{"formula": "Nb3SiC", "sg": "Cmcm, orthorhombic", "xc": "r2SCAN", "formation energy [eV/atom]": -0.71}
{"formula": "Sr4KB3N6", "sg": "Im-3m, cubic", "xc": "r2SCAN", "volume [Å³/atom]": 16.5}
{"formula": "francium copper chloride FrCuCl3", "sg": "C2221, orthorhombic", "xc": "r2SCAN+rVV10", "density [g/cm³]": 4.88, "energy above competing phases [meV/atom]": 20}
{"formula": "Na2BO3H", "sg": "Pnma, orthorhombic", "xc": "G₀W₀@r2SCAN", "calculated excess of the least direct gap over the band gap by G0W0, before the exciton [eV]": 0.00}
{"formula": "lutetium tungsten boride LuWB4", "sg": "Cmmm, orthorhombic", "xc": "r2SCAN", "magnetic moment [μB/atom]": 0.00}
{"formula": "potassium tungsten molybdenum sulfide K2W3Mo3S6", "sg": "P-6, hexagonal", "xc": "r2SCAN", "magnetic moment [μB/atom]": 0.00}
{"formula": "ordered Ga0.5Al0.5Cl3", "sg": "Cm, monoclinic", "xc": "r2SCAN+D4", "density [g/cm³]": 2.22, "energy above competing phases [meV/atom]": 31}
{"formula": "Sc-Pt-Sn compound Sc3Pt4Sn2", "sg": "P-62m, hexagonal", "xc": "r2SCAN", "density [g/cm³]": 11.05, "energy above competing phases [meV/atom]": 214, "cohesive energy [eV/atom]": 5.52, "states at Fermi level [per eV per atom]": 0.51}
{"formula": "BaTi2O5 (barium dititanate)", "sg": "Pmmn, orthorhombic", "xc": "r2SCAN", "formation energy [eV/atom]": -3.36}
{"formula": "thallium lead chromium oxide Tl2PbCr2O8", "sg": "R-3m, rhombohedral", "xc": "r2SCAN+rVV10", "formation energy [eV/atom]": -1.68}
{"formula": "alpha-lead(II) fluoride", "sg": "Pnma, orthorhombic", "xc": "PBE", "volume [Å³/atom]": 17.0, "observed": "volume 16.01 Å³/atom (diffraction)"}
{"formula": "lead copper oxide PbCuO2", "sg": "Imma, orthorhombic", "xc": "r2SCAN+rVV10", "density [g/cm³]": 9.02, "cohesive energy [eV/atom]": 4.25}
{"formula": "Li7TaO6", "sg": "R3", "xc": "r2SCAN", "density [g/cm³]": 4.22, "energy above competing phases [meV/atom]": 32, "cohesive energy [eV/atom]": 4.95}
{"formula": "sodium iron oxide Na3FeO2", "sg": "Ibam, orthorhombic", "xc": "r2SCAN", "largest atomic moment [μB]": 2.55, "magnetisation [T]": 0.00, "lead of parallel spins over the best other order [meV per magnetic atom]": -58}
{"formula": "Al2Sc2CO4", "sg": "R3m, rhombohedral", "xc": "HSE06", "calculated least direct gap [eV]": 3.23}
{"formula": "HgCl (mercury(I) chloride)", "sg": "P21/c, monoclinic", "xc": "HSE06", "calculated least direct gap [eV]": 3.61}
{"formula": "sodium magnesium ruthenium hydride Na2MgRuH6", "sg": "Fm-3m, cubic", "xc": "HSE06", "calculated band gap [eV]": 2.71}
{"formula": "Fe3Cl8", "sg": "P2/m", "xc": "r2SCAN+rVV10", "density [g/cm³]": 3.03, "energy above competing phases [meV/atom]": 28, "cohesive energy [eV/atom]": 3.42, "states at Fermi level [per eV per atom]": 0.50}
{"formula": "copper vanadium oxide Cu2V4O11", "sg": "C2/m, monoclinic", "xc": "r2SCAN+rVV10", "volume [Å³/atom]": 10.8}
{"formula": "yttrium titanium boride YTiB4", "sg": "Cmmm, orthorhombic", "xc": "r2SCAN", "density [g/cm³]": 4.70, "energy above competing phases [meV/atom]": 121, "cohesive energy [eV/atom]": 6.35, "states at Fermi level [per eV per atom]": 0.35}
{"formula": "Tb-Pt-Bi compound TbPtBi", "sg": "P63mc, hexagonal", "xc": "r2SCAN", "bulk modulus [GPa]": 85}
{"formula": "Sr2HfGeO6", "sg": "I4/m", "xc": "r2SCAN", "density [g/cm³]": 7.05, "energy above competing phases [meV/atom]": 7, "cohesive energy [eV/atom]": 6.17}
{"formula": "barium hafnium chloride BaHfCl6", "sg": "R-3, rhombohedral", "xc": "r2SCAN+rVV10", "volume [Å³/atom]": 29.3}
{"formula": "potassium nickel indium fluoride KNiInF6", "sg": "Pna21, orthorhombic", "xc": "r2SCAN+U", "magnetic moment [μB/atom]": 0.00}